Computed values

Y-Ni-Rh compound YNi₃Rh₂ [P6/mmm]; SevenNet-l3i5 (machine-learned potential); elastic constant C44 64.32 GPa; highest zone-centre vibration of the computed cell 289.4 cm⁻¹; Poisson's ratio (Hill average) 0.334; longitudinal speed of sound in a polycrystal 5.282 km/s; transverse speed of sound in a polycrystal 2.640 km/s; elastic Debye temperature 354.7 K
cadmium gold phosphide CdAu₃P₆ [C2]; PBEsol; formation energy -0.07 eV per atom
L12 CuNi₃; PBEsol; lattice constant a 3.485 Å; density 9.401 g/cm³; mean distance to the nearest neighbour 2.464 Å; shortest distance between two atoms 2.464 Å
ordered Si₀.₅Ge₂.₅N₄ [I4̄]; MACE-MPA-0 (machine-learned potential); elastic constant C44 129.9 GPa; Poisson's ratio (Hill average) 0.282; Vickers hardness (empirical estimate) 14.40 GPa
Nb₃CN₂ [P6̄m2], neutral Nb vacancy (V(Nb)) (next to 6 N), simulation box of 24 atoms; r2SCAN; density of states within about 0.4 eV of the Fermi level 0.350 states/eV per atom
ordered Ta₀.₅Nb₀.₅Ru [P4/mmm]; r2SCAN; density of states within about 0.2 eV of the Fermi level 0.815 states/eV per atom
titanium niobium nitride Ti₃NbN₄ [Cmmm], N-site C (C(N)) (next to 1 Nb and 5 Ti), dopant: C, 25%; PBEsol; density of states within about 0.4 eV of the Fermi level 0.362 states/eV per atom
Pb₃S₂Se [C2/m], (100) face, 12.9 Å thick film; PBEsol; ionization potential 4.48 eV
CaSO₄ [F4̄3m]; PBE; lattice constant a 8.535 Å
SrRuO3 [Pnma], (100) surface, 8.2 Å film; PBEsol; surface energy 1.26 J/m²
ZrSnS2TeSe, sheet; PBE (remark: doubtful: it includes the strain energy of another functional's geometry); energy of mixing from ZrSnS2Se2 and ZrSnS2Te2 as such sheets -0.354 meV/atom
NbMn, (010) film, about 11 Å thick ({110} on the underlying cubic axes); vdW-DF-cx; density of states within about 0.2 eV of the Fermi level 1.113 states/eV per atom; spin polarisation near the Fermi level 15.04 %; largest spin moment on one atom 1.577 μB
corundum-type In₂S₃; PBE; formation energy -0.53 eV per atom [measured: In2S3 (I41/amd): formation enthalpy = -356 kJ/mol]
yttrium scandium boride YSc₃B₈ [P6/mmm]; rSCAN; density of states within about 0.4 eV of the Fermi level 0.277 states/eV per atom
Pt-Cu-Al compound PtCuAl₄ [I422], (100) face, 12.3 Å thick film; SevenNet-0 (machine-learned potential); surface energy 1.04 J/m²
CaZrBi2 [R-3m], (11-20) surface, 8.6 Å film; PBE; surface energy 0.67 J/m²
3C-SiC [F4̄3m], Si-site Sb (Sb(Si)), site fraction 1/27; TASK (remark: doubtful); net spin moment of the cell 0.325 μB; largest spin moment on one atom 0.005 μB
ordered Mg₀.₅Zn₀.₅Se [P6₃mc], (101̄0) face, 3.6 Å thick film; PBE; electron affinity 3.52 eV
orthorhombic tridymite (SiO₂) [C222₁]; BKS (force field); volume 14.8 Å³ per atom [measured: volume = 15.08 Å³/atom (diffraction)]
SnSiO4 [Cmmm], (010) surface, 13.0 Å film; PBE; ionization potential 7.26 eV
Nb-V compound NbV, thin (100)-oriented layer, ~8 Å thick; PBE (remark: doubtful); density of states within about 0.2 eV of the Fermi level 1.278 states/eV per atom
SnGeSe2 [Pmc21], sheet, 1 layer; rev-vdW-DF2; mean distance to the nearest neighbour 2.625 Å; height between the outermost atoms 2.702 Å; lattice constant a 4.094 Å; lattice constant b 4.380 Å
PdSeO₃ [P2₁/m], freestanding sheet, 2 monolayers; HSE06@PBE; calculated band gap 2.53 eV [measured: PdSeO3 (P21/m): optical gap = 2.71 eV (nanostructure, 2 layers, UV-vis absorption)]
L11 PtCu [R3̄m], (101̄0) face, 5.5 Å thick film; MACE-MPA-0 (machine-learned potential); surface energy 1.73 J/m²